DFT results

We ran r2SCAN on tetragonal TiAg$_5$ (space group P4/mmm, #123) (remark: doubtful: a missing or small moment may come from starting with too little spin, or none) and found that its phonon-limited basal-plane resistivity at 300 K is 19.70 micro-ohm cm, its c-axis resistivity due to electron-phonon scattering at 300 K is 33.01 micro-ohm cm, its electron-phonon interaction constant lambda is 0.705 and its 300 K electron mean free path is 8.747 nm. We ran r2SCAN on triclinic ordered Cd$_{0.5}$Zn$_{0.5}$SiSb$_{0.5}$P$_{1.5}$ (space group P1, #1) (under an applied pressure of 8 GPa) and found that its atomic volume is 20.2 Å^3/atom. When InGa3P3Sb (space group R3m) is calculated with HSE06, the formation enthalpy is -0.34 eV atom⁻¹. We ran PBEsol on triclinic AgAuHgSiSeTe$_3$ (space group P1, #1) (remark: doubtful: the gap is so narrow that the bands may be crossed or inverted) and found that its calculated lowest direct band-gap energy E$_{dir}$ is 0.096 eV. When monoclinic B$_4$NP$_2$As (space group Pm, #6) is calculated with PET-MAD-S 1.6 (machine-learned potential), the atomic volume is 10.6 Å^3/atom. When trigonal Sn$_3$Ge$_8$Pb (space group P3m1, #156) (under biaxial strain of -2.25% in the (11-20) plane) is calculated with MACE-MPA-0 (machine-learned potential), the atomic volume is 26.9 Å^3/atom. We ran PBEsol on tetragonal V$_2$Te (space group I4/mmm, #139) and found that its atomic volume is 15.5 Å^3/atom. When cubic V$_3$Zn (space group Pm-3n, #223) (using the V$_3$Au cell parameters) is calculated with AM05, the DOS near E$_F$ (about ±0.2 eV) is 1.705 states/eV per atom, the spin polarization ratio near the Fermi energy is -0.26 % and the highest spin moment of any atom is 0.364 Bohr magnetons. We ran PBEsol on monoclinic Mg$_2$LaGdSc$_4$Pt$_4$ (space group C2/m, #12) and found that its calculated band-gap energy is 0.00 eV. When MgCd2S3 (space group P-3m1) (+1.5% biaxial strain in the (0001) plane) is calculated with HSE06, the calculated band-gap energy is 1.88 eV. We ran HSE06 on trigonal AuAlS$_2$ (space group P3m1, #156) and found that its calculated band-gap energy is 2.19 eV. We ran EAM (force field) on tetragonal Ti$_2$AlCu (space group P4/mmm, #123) (remark: doubtful: it relaxed to a cell whose proportions differ from the given one's by over 8%) and found that its B$_0$ is 103 GPa. We ran r2SCAN+rVV10 on tetragonal Ba$_3$NiO$_4$ (space group I4/mmm, #139) (remark: doubtful) and found that its reciprocal of the direction-averaged inverse hole effective mass is 2.873 mₑ. We ran r2SCAN+SOC on tetragonal FeSi$_2$ (iron disilicide) (space group P4/mmm, #123) and found that its DOS near E$_F$ (about ±0.2 eV) is 0.390 states/eV per atom. We ran evGW@r2SCAN on monoclinic Ba$_4$RhAsBr$_2$ (space group P2/m, #10) and found that its calculated band-gap energy is 1.52 eV. We ran r2SCAN-L on fluorite-type CoSi2 (space group Fm-3m) (-3% uniaxial strain along [111], other dimensions held) and found that its calculated band-gap energy is 0.00 eV. We ran r2SCAN on triclinic CsAuSe$_2$O$_8$ (space group P-1, #2) and found that its reciprocal of the direction-averaged inverse hole effective mass is 2.690 mₑ. When tetragonal Cs$_2$NaInBr$_2$Cl$_4$ (space group I4/mmm, #139) is calculated with r2SCAN, the average high-frequency dielectric constant is 2.865, the isotropically averaged refractive index n(λ → ∞) is 1.692 and the optical anisotropy Δn (n$_e$ − n$_o$) is 0.026. We ran r2SCAN+D3(BJ)-ATM on rhombohedral CsIO$_3$ (caesium iodate) (space group R3m, #160) and found that its static k value is 6.3. We ran r2SCAN on ZrVSi (space group P4/nmm) and found that its crystallographic density D$_x$ is 5.777 g/cm^3, its average distance from each atom to its closest neighbor is 2.609 Å, its lattice parameter a is 3.679 Å, its unit cell dimension c is 7.232 Å and its mean Zr-site bond distance (CN = 5) is 2.760 Å. Experimentally, it has a = 3.695, c = 7.212 Å (diffraction). When rhombohedral ordered GaP$_{0.4}$As$_{0.6}$ (space group R3m, #160) is calculated with PBE0+SOC, the calculated band-gap energy is 2.32 eV. Experimentally, GaP0.4As0.6 (alloy, F-43m) has a band gap of 1.91 eV (300 K). We ran r2SCAN on LiZrPtIn (space group F-43m) and found that its lattice parameter a is 6.508 Å, its crystallographic density D$_x$ is 9.835 g/cm^3, its average distance from each atom to its closest neighbor is 2.818 Å, its shortest In–neighbor distance in the first coordination shell is 2.818 Å and its maximum first-shell bond length around indium is 2.818 Å. When monoclinic TlNbO$_4$ (space group P2/c, #13) is calculated with GW (G0W0@HSE06), the calculated band-gap energy is 3.97 eV. When Ir2Ni2GeSi (space group P4mm) is calculated with PBEsol, the ρλ figure of merit for basal-plane transport is 12.56 10⁻¹⁶ Ω m², the ρ$_{0λ}$ along c is 9.934 10⁻¹⁶ Ω m², the Hill-averaged Poisson ratio is 0.389, the longitudinal wave speed c$_L$ in a polycrystal is 4.978 km s⁻¹, the v$_t$ (polycrystal) is 2.124 km s⁻¹ and the Debye temperature from elastic constants is 307.1 K.